DFT results

Formula; Symmetry; Case; experiment; Functional; Remark; Result
Co1 Fe1 Nb1 Si1; F4̄3m; -; -; PBEsol+SOC; -; "density of states within about 0.2 eV of the Fermi energy 0.322 states/eV per atom; largest local magnetic moment (spin contribution) 1.094 Bohr magnetons; maximum absolute local orbital moment 0.039 Bohr magnetons"
Al2 Ru1; Fddd; biaxially strained by -0.5% in the (100) plane; -; PBEsol+DMFT; -; "largest long-lived d-shell local moment in the paramagnetic state 0.020 Bohr magnetons; highest instantaneous on-site magnetic moment of the d electrons 1.400 Bohr magnetons"
ordered In₀.₅Ga₀.₅P; R3m; -; In0.5Ga0.5P (alloy, F-43m): band gap 1.9 eV (298 K, direct, random alloy (disordered Ga/In)); r²SCAN+D3(BJ)-ATM; -; calculated smallest valence-to-conduction band gap at the same k-point 1.257 eV
rock salt CdSe; -; biaxially strained by -1% in the (001) plane; unstrained CdSe (P63mc): volume 28.05 Å³/atom (diffraction); r²SCAN; -; volume 22.8 A^3/atom
beta-cristobalite SiO₂; I4̄2d; +1.6% equibiaxial strain in (001), other strain components zero; -; BKS (force field); doubtful; "E_strained − E_unstrained 9.486 meV/atom; half-trace of the in-plane stress tensor (compression negative) 5.460 GPa"
Al1 W2; I4/mmm; -; -; PBEsol; without LO-TO splitting; highest phonon wavenumber at q = 0 (without LO–TO splitting) 347 cm^-1
ordered In₀.₂Ga₀.₆Al₀.₂As₀.₄Sb₀.₆; Cm; -; -; r²SCAN; -; electron band mass 0.04 m_0
ordered Mg₀.₂₅Cd₀.₅Zn₀.₂₅Te; P4̄2m; -; -; PET-OMAD-S (machine-learned potential); -; "second-order elastic constant C44 21.11 GPa; Poisson's ratio (Hill) 0.336; polycrystalline longitudinal elastic wave velocity v_l 3.402 km s⁻¹; transverse sound velocity v_t of the polycrystalline aggregate 1.690 km s⁻¹; Θ_D (elastic) 177.1 K"
Al1 Cu3 Ni2; P3m1; in the Ru₃AlNi₂ lattice; -; r²SCAN; without LO-TO splitting; highest phonon wavenumber at q = 0 (without LO–TO splitting) 313 cm^-1
PdPbF6; R-3m; -; -; evGW0@PBEsol; -; calculated smallest valence-to-conduction band gap at the same k-point 4.760 eV
Br4 Ca1 Cl2 Mn1; C2; -; -; GW (G0W0@r²SCAN); -; calculated band gap 2.29 eV
B1 N1 Zr3; R3̄; -; -; r²SCAN; -; "phonon-limited basal-plane resistivity at room temperature 103.5 uOhm cm; ρ_ph(300 K) along c 116.5 uOhm cm; λ 0.783; conduction-electron mean free path at room temperature 1.906 nm"
Ca3 Mg1 Se4; Imm2; -; -; r²SCAN; -; volume 30.0 A^3/atom
Ba2 Cr1 O6 Sb1; Fm3̄m; biaxially strained by +1.5% in the (111) plane; -; HSE06; -; "a 8.099 Å; ρ 6.809 g/cm^3; average distance from each atom to its closest neighbor 2.175 Å; shortest bond length from Ba to its first coordination sphere 2.841 Å; d_max from Ba to its first coordination shell 2.885 Å; ε_⊥ (normal to the (111) plane) -0.751 %"
hcp Ru; -; -; -; PBEsol+DMFT; -; "largest long-lived d-shell local moment in the paramagnetic state 0.092 Bohr magnetons; highest instantaneous on-site magnetic moment of the d electrons 1.585 Bohr magnetons; quasiparticle mass enhancement 1.185"
Ca1 Ra3 Se3 Sr2 Te3; Cm; -; -; PBEsol; -; ΔH_f -1.80 eV per atom
Cd5 Mg1 Te6; C222; shear strain of +4.5% between the [010] and [001] directions; -; SevenNet-l3i5 (machine-learned potential); -; minimum optical phonon frequency ω_min at the Γ point (imaginary modes negative) 27.89 cm^-1
Al2 Ir1; P6̄2m; -; -; HSE06; -; volume 14.4 A^3/atom
Al4 As1 N3; Cm; -; -; r²SCAN; -; "density of states within about 0.4 eV of the Fermi energy 0.033 states/eV per atom; highest Gamma-point phonon wavenumber of the calculated cell 647.9 cm^-1"
Al4 As1 N2 P1; Cm; -; -; PET-OMat-S (machine-learned potential); -; volume 15.7 A^3/atom
Ni1 Si1 Ta1; F4̄3m; -; -; PBEsol; doubtful: two programs disagree under PBEsol; ρ(300 K) 60.8 uOhm cm
B5 P3 Sb2; R3m; -; -; PBEsol; -; ΔH_f 0.04 eV per atom
Ba1 O3 Ti1; P2₁/m; -; Ba1 O3 Ti1 (P4mm): bulk modulus 162 GPa; PBEsol; -; bulk modulus B 65 GPa
Cs1 Te2 Y1; R3m; -; -; M05; -; calculated band gap 3.01 eV
ordered Rb₀.₅K₁.₅ZnSe₂; Cm; -; -; PBEsol; -; calculated band gap 2.16 eV
Cr1 La1 Si2; Cmcm; -; -; PBEsol; not the ground state; "density of states within about 0.2 eV of the Fermi energy 0.682 states/eV per atom; spin polarisation near the Fermi level 36.04 %; G_Hill 61.72 GPa; Hill-averaged Young's modulus 155.3 GPa; largest local magnetic moment (spin contribution) 1.036 Bohr magnetons; Poisson's ratio (Hill) 0.259"
C1 Ge6 Si1; P3m1; -; -; PET-OMAD-S (machine-learned potential); without LO-TO splitting; highest phonon wavenumber at q = 0 (without LO–TO splitting) 615 cm^-1
Mg1 Na2 Se4 Si1; I4̄2m; in the Na₂CdSiSe₄ lattice; -; N12; -; calculated band gap 1.97 eV
Na1 S1 Te1 Y1; R3m; -; -; r²SCAN; without LO-TO splitting; highest phonon wavenumber at q = 0 (without LO–TO splitting) 253 cm^-1
rock salt InSe; -; +1% uniaxial strain parallel to [001]; unstrained InSe (phase not stated): band gap 1.23 eV (single crystal, 298 K, indirect); PBEsol; -; calculated band gap 0.00 eV
Ag1 La5; P4/mmm; biaxially strained by +3% in the (110) plane; -; HSE06; -; calculated band gap 0.00 eV
As2 Cr1; C2/m; +4.5% uniaxial strain parallel to [001]; -; r²SCAN; -; "density of states within about 0.2 eV of the Fermi energy 0.274 states/eV per atom; E_strained − E_unstrained 19.91 meV/atom; applied uniaxial stress (σ > 0 for tension) 9.358 GPa"